{"compound": "tetragonal NaBaCdAs", "space_group": "P4/nmm, no. 129", "method": "PET-OMat-S (machine-learned potential)", "remark": "without LO-TO splitting", "highest phonon wavenumber at q = 0 (without LO–TO splitting) [cm⁻¹]": 140}
{"compound": "trigonal MgSnCl6", "space_group": "P312, no. 149", "method": "PET-MAD-S 1.6 (machine-learned potential)", "remark": "without LO-TO splitting", "highest phonon wavenumber at q = 0 (without LO–TO splitting) [cm⁻¹]": 305}
{"compound": "MoF6", "space_group": "Im-3m", "system": "at 6 GPa", "method": "rev-vdW-DF2", "remark": "without LO-TO splitting", "highest phonon wavenumber at q = 0 (without LO–TO splitting) [cm⁻¹]": 791}
{"compound": "C34H20F4O2", "space_group": "P-1", "system": "at 3 GPa", "method": "r²SCAN+D3(BJ)", "remark": "without LO-TO splitting", "highest phonon wavenumber at q = 0 (without LO–TO splitting) [cm⁻¹]": 3262}
{"compound": "double perovskite Ba2CdWO6", "system": "at 6 GPa", "method": "DFT-PBEsol", "remark": "without LO-TO splitting", "highest phonon wavenumber at q = 0 (without LO–TO splitting) [cm⁻¹]": 878, "expt.": "Ba2CdWO6 (Fm-3m) at ambient pressure: highest zone-centre phonon = 845 cm⁻¹ (powder, Raman)"}
{"compound": "rhombohedral CaTiH6", "space_group": "R-3m, no. 166", "method": "PET-MAD-S 1.6 (machine-learned potential)", "remark": "without LO-TO splitting", "highest phonon wavenumber at q = 0 (without LO–TO splitting) [cm⁻¹]": 1613}
{"compound": "MgHg4S4Se", "space_group": "Imm2", "method": "PET-MAD-S 1.6 (machine-learned potential)", "remark": "without LO-TO splitting", "highest phonon wavenumber at q = 0 (without LO–TO splitting) [cm⁻¹]": 343}
{"compound": "borazine (BNH2)", "system": "at 1.5 GPa", "method": "HSE06+D3(BJ)", "remark": "without LO-TO splitting", "highest phonon wavenumber at q = 0 (without LO–TO splitting) [cm⁻¹]": 3647, "expt.": "BNH2 (P43212) at ambient pressure: highest zone-centre phonon = 3442 cm⁻¹ (105 K, ATR infrared spectroscopy)"}